* AuNiBi2 (space group P-3m1): SevenNet-l3i5 (machine-learned potential) (remark: without LO-TO splitting) top zone-centre optical mode 180 cm^-1
* Hf2CN4 (space group P-3m1), Zr substituting for Hf, 1 in 8: DD-PBE0 calculated maximum gap around the Fermi energy 3.579 eV, calculated highest occupied to lowest unoccupied eigenvalue gap 3.579 eV
* NaMoO$_{3}$F(010) (space group P2$_{1}$/m), 7.4 Å film: DFT (LDA) VBM depth below vacuum 8.4 eV
* CoPtNi2 (space group P4mm), (110) surface, 7.4 Å film: hybrid DFT (HSE06) magnetic moment per atom 1.1 μ_B/atom
* YAgAl (space group P-6m2), neutral Y-on-Ag antisite, 36-atom cell, from the pure elements: hybrid DFT (HSE06) (remark: doubtful: it includes the strain energy of another functional's geometry) defect formation enthalpy ΔH$_{f}$ 1.8 eV
* BePbSb$_{2}$ (space group I-42d): r²SCAN+D3(BJ) calculated E$_{g}$ 0.0 eV
* Na2Li2TaNb3Te8 (space group Cm): PET-MAD-S 1.6 (machine-learned potential) G$_{Hill}$ 32.18 GPa, Hill-averaged Young's modulus 79.40 GPa, highest Γ-point phonon frequency of the simulation cell 261.9 cm^-1, alloy formation enthalpy from the P-3m1 parent compounds NaLiNb$_{2}$Te$_{4}$ and NaLiTa$_{2}$Te$_{4}$ 0.889 meV/atom, Poisson's ratio (Voigt–Reuss–Hill average) 0.234, isotropic aggregate V$_{P}$ 3.742 km/s
* Pb$_{3}$Sn$_{2}$Se$_{4}$Te (space group Cm): DFT (r2SCAN) (remark: doubtful: the cell's symmetry or starting geometry may have kept it from a lower structure) a-axis lattice constant 7.557 Å, lattice parameter b 4.372 Å, c 18.11 Å
* BaAg$_{2}$SnTeS$_{2}$Se (space group P1): MACE-MPA-0 (machine-learned potential) volume per atom 29 Å³/atom
* ZrRhAs (space group F-43m), neutral Zr$_{Rh}$, 24-atom cell: PBEsol+SOC total magnetic moment per cell 3.069 μ_B, maximum site-projected spin moment 0.725 μ_B, maximum absolute m$_{orb}$ over all atomic sites 0.015 μ_B
* KAgSe (space group P4/nmm): vdW-DF2 volume per atom 29 Å³/atom [lab value: volume = 25.84 Å³/atom (diffraction)]
* Hf$_{3}$S$_{3}$Se$_{2}$Te (space group P3m1), neutral V$_{Hf}$ (next to 3 S), 36-atom cell, from the pure elements: rVV10 defect formation enthalpy ΔH$_{f}$ 4.3 eV
* KTlTe$_{2}$ (space group I4/mcm), Pb$_{Tl}$, 1 in 8: BEEF-vdW (remark: doubtful) total magnetic moment per cell 0.495 μ_B, maximum site-projected spin moment 0.045 μ_B
* Hf$_{2}$CuGe (space group P2$_{1}$/m): SCAN+rVV10 D(E) averaged from about 0.2 eV below to about 0.2 eV above E$_{F}$ 0.726 states/eV per atom
* ordered Sr$_{0.75}$Ca$_{0.25}$O$_{3}$ (space group C2): DFT (PBEsol) alloy formation enthalpy from the Aea2 parent compounds SrO$_{3}$ and CaO$_{3}$ 1.317 meV/atom, hole effective mass (harmonic mean over directions) 2.124 m_e
* K3BP2 (space group C2/c), (110) surface, 6.2 Å film: r²SCAN+D3(BJ) (remark: doubtful: it includes the strain energy of another functional's geometry) γ$_{surf}$ 0.3 J m-2
* HfZr3P4 (space group Pm-3m): DFT (PBEsol) D(E) averaged from about 0.4 eV below to about 0.4 eV above E$_{F}$ 0.445 states/eV per atom
* Sc$_{4}$Zr(110) (space group I4/m), 10.1 Å film: hybrid DFT (HSE06) D(E) averaged from about 0.2 eV below to about 0.2 eV above E$_{F}$ 0.953 states/eV per atom
* BaRhO$_{6}$I(11-20) (space group P312), 7.9 Å film: DFT (PBEsol) CBM depth below vacuum 4.8 eV
* ZnIn$_{2}$SnO$_{6}$ (space group R3), Ge$_{Sn}$, 1 in 7: r²SCAN+rVV10 (remark: doubtful: it includes the strain energy of another functional's geometry) ΔE$_{sub}$ 0.2 eV
* Ca$_{2}$IrAgC (space group P4/mmm), Pb$_{Ag}$, 1 in 6: HSE12 D(E) averaged from about 0.4 eV below to about 0.4 eV above E$_{F}$ 0.265 states/eV per atom
* Ga$_{3}$PSb$_{2}$ (space group P3m1): DFT (PBEsol) a-axis lattice constant 4.168 Å, c 10.23 Å
* SrPd$_{4}$In$_{6}$(001) (space group I-42m), 10.0 Å film: DFT (r2SCAN) calculated E$_{g}$ 0.0 eV
* TiNbAlN (space group P-6m2), neutral Nb$_{Al}$ (next to 6 Al and 6 Ti), 32-atom cell, from the pure elements: DFT (r2SCAN) defect formation enthalpy ΔH$_{f}$ 0.9 eV
* SrAgSi (space group P63/mmc), neutral Ag vacancy, 24-atom cell, from the pure elements: DFT (r2SCAN) defect formation enthalpy ΔH$_{f}$ 1.4 eV
* MgCo$_{4}$Ga$_{3}$ (space group R-3m): HSE12 D(E) averaged from about 0.4 eV below to about 0.4 eV above E$_{F}$ 0.174 states/eV per atom
* TiMo$_{5}$PtAl (space group Pmm2), neutral Pt$_{Ti}$, 32-atom cell: DFT (r2SCAN) avg. 1NN radial relaxation around the defect (+ outward, − inward) 0.009 Å, displacement d$_{max}$ of the most displaced host atom 0.132 Å
* MgLaPd$_{2}$(11-20) (space group R-3m), 9.0 Å film: optB88-vdW (remark: doubtful: it includes the strain energy of another functional's geometry) γ$_{surf}$ 1.3 J m-2
* RhCu$_{2}$Al$_{3}$(11-20) (space group P-3m1), 6.3 Å film: SOGGA D(E) averaged from about 0.2 eV below to about 0.2 eV above E$_{F}$ 0.392 states/eV per atom
* Rb2PdF2Cl2 (space group Pmm2), neutral Cl vacancy, 28-atom cell: DD-r²SCANH (remark: doubtful) calculated maximum gap around the Fermi energy 5.128 eV
* CuIn$_{2}$Se$_{3}$Cl (space group P1), neutral V$_{Cl}$, 35-atom cell: DFT (LDA) (remark: doubtful: the moment doesn't fit the electron count, so bands are partly filled on this k-mesh) total magnetic moment per cell 0.879 μ_B, maximum site-projected spin moment 0.131 μ_B
* ordered TaW$_{0.5}$Mo$_{2.5}$ (space group Fmmm): EAM (force field) volume per atom 16 Å³/atom